First-principles data

| Compound | Symmetry | System | experiment | Theory | Remark | Result |
|---|---|---|---|---|---|---|
| Pb2SeTe | P2/m | - | PbSe0.5Te0.5 (alloy, Fm-3m): band gap 0.3 eV (300 K, optical gap) | DFT (r2SCAN) | doubtful: the cells may differ in a second way, such as a distortion that only some of them made, so their differences needn't come from the stated change | calculated largest energy gap near the Fermi level 0.734 eV |
| Al2 As1 P1 | R3 | Si_P center (site 1 of 2), site fraction 1/8 | - | rev-vdW-DF2 | - | calculated largest energy gap near the Fermi level 0.416 eV; calculated electronic gap between occupied and empty levels 0.000 eV |
| Sr2Bi2O2Te3 | C2/m | neutral Te-on-Bi antisite, 27-atom cell | - | DFT (r2SCAN) | - | calculated largest energy gap near the Fermi level 0.609 eV; calculated electronic gap between occupied and empty levels 0.000 eV |
| AgAlSe2 | P-4m2 | neutral Se vacancy, 32-atom cell | undoped AgAlSe2 (chalcopyrite, I-42d): band gap 2.55 eV | DD-RSH-CAM | - | calculated largest energy gap near the Fermi level 1.947 eV; calculated electronic gap between occupied and empty levels 1.947 eV |
| AgBiF4 | I41md | - | - | hybrid DFT (HSE06) | - | calculated largest energy gap near the Fermi level 4.752 eV; calculated electronic gap between occupied and empty levels 4.752 eV |
| Ba2 Hf1 Se4 | P2₁/m | neutral Vac_Hf center, supercell of 28 atoms | - | hybrid DFT (HSE06) | - | calculated largest energy gap near the Fermi level 2.131 eV; calculated electronic gap between occupied and empty levels 2.131 eV |
| InSbF6 | C2/m | Pb substituting for In, 1 in 4 | - | hybrid DFT (HSE06) | - | calculated largest energy gap near the Fermi level 3.508 eV; calculated electronic gap between occupied and empty levels 0.000 eV |
| As2 Ga4 N1 P1 | I4̄2m | Ge_Ga center, site fraction 1/16 | - | hybrid DFT (HSE06) | - | calculated largest energy gap near the Fermi level 0.699 eV; calculated electronic gap between occupied and empty levels 0.000 eV |
| K3YB2O6 | Pnnm | Al substituting for B, 12.5% Al | - | hybrid DFT (HSE06) | - | calculated largest energy gap near the Fermi level 4.471 eV; calculated electronic gap between occupied and empty levels 4.471 eV |
| Ge1 Na2 Pb1 Se4 | Cm | neutral Pb_Se center (site 2 of 3), supercell of 32 atoms | - | PBEsol+D3(BJ) | - | calculated largest energy gap near the Fermi level 0.414 eV; calculated electronic gap between occupied and empty levels 0.414 eV |
| S4 Sn1 Ti1 | P3m1 | neutral S_Sn center (site 2 of 2), supercell of 36 atoms | - | TPSS | - | calculated largest energy gap near the Fermi level 0.487 eV; calculated electronic gap between occupied and empty levels 0.487 eV |
| F6 K2 Mn1 | Fm3̄m | Sr_K center, site fraction 1/8 | - | hybrid DFT (HSE06) | - | calculated largest energy gap near the Fermi level 4.614 eV; calculated electronic gap between occupied and empty levels 0.000 eV; net μ_spin per cell 13 Bohr magnetons; highest spin moment of any atom 3.142 Bohr magnetons |
| 6H-ZnS | - | Sb_S center (site 1 of 3), site fraction 1/24 | undoped ZnS (6H, P63mc): band gap 3.84 eV | DFT-PBEsol | doubtful: the moment doesn't fit the electron count, so bands are partly filled on this k-mesh | calculated largest energy gap near the Fermi level 0.874 eV; calculated electronic gap between occupied and empty levels 0.000 eV |
| Au2BrI | - | Cl substituting for I in a sheet, 1 in 9 | - | HISS | - | calculated largest energy gap near the Fermi level 3.318 eV; calculated electronic gap between occupied and empty levels 3.318 eV |
| Hg1 Mg2 S8 Zn5 | P3m1 | neutral Vac_S center (site 2 of 8), supercell of 64 atoms | - | DFT (r2SCAN) | - | calculated largest energy gap near the Fermi level 1.305 eV; calculated electronic gap between occupied and empty levels 1.305 eV |
| BiO2 | P-1 | Sc substituting for Bi (6-fold site), 1 in 12 | undoped BiO2 (C2/c): optical gap 2.0 eV (at an unstated temperature) | hybrid DFT (HSE06) | doubtful: this method may have relaxed the cell to another structure than the given one | calculated largest energy gap near the Fermi level 1.402 eV; calculated electronic gap between occupied and empty levels 0.193 eV |